Calculated properties

formula & symmetry & case & theory & volume per atom [A^3/atom] & measured \\
\hline
F10 K1 V3 & P6$_3$mc & - & PBE+U & 16.6 & - \\
Al1 B2 Ga1 N4 & Cm & ordered, space group Cm, 54% unlike pairs & PET-MAD-S 1.6 (machine-learned potential) & 8.3 & - \\
Y2PdInPb4 & P4/mmm & - & GGA-PBEsol & 24.5 & - \\
Br6 Cd1 Hf1 & R3 & - & PBE+D3(BJ) & 31.1 & - \\
Ge1 Ni2 Pd2 Si3 & Pm & -2.4% (010) biaxial strain & GGA-PBE & 13.9 & - \\
TlInSSe & P4/mmm & at 1 GPa & PET-OMAD-S (machine-learned potential) & 23.6 & - \\
PtRu2 & I4/mmm & - & MACE-MPA-0 (machine-learned potential) & 14.6 & - \\
zinc-blende ZnSe & F$\bar{4}$3m & +1.5% (001) biaxial strain & Stillinger-Weber (force field) & 23.1 & unstrained ZnSe (F-43m): volume 22.76 Å³/atom (diffraction) \\
La2TiGaO6 & R-3 & - & SevenNet-l3i5 (machine-learned potential) & 12.3 & - \\
Cr1 Hf4 N5 & I4/m & -1% (001) biaxial strain & GGA-PBEsol & 10.7 & - \\
cubic AlN & F$\bar{4}$3m & -1% (111) biaxial strain & MACE-MPA-0+D3(BJ) (machine-learned potential) & 10.3 & unstrained AlN (P63mc): volume 10.43 Å³/atom (diffraction) \\
Ag1 Mg1 N1 Sr1 & F$\bar{4}$3m & - & GGA-PBEsol & 18.6 & - \\
L12 Fe$_3$Pt & - & pressure: 6 GPa & MACE-MPA-0 (machine-learned potential) & 12.6 & Fe3Pt (Pm-3m) at ambient pressure: volume 12.97 Å³/atom (diffraction) \\
Al9 Ca1 Mn2 & P6/mmm & - & GGA-PBE & 17.0 & - \\
Zn2Sn2C3 & R3m & - & PET-OMat-S (machine-learned potential) & 14.9 & - \\
Mo1 O6 W1 & Imma & pressure: 4.5 GPa & GGA-PBEsol & 13.6 & - \\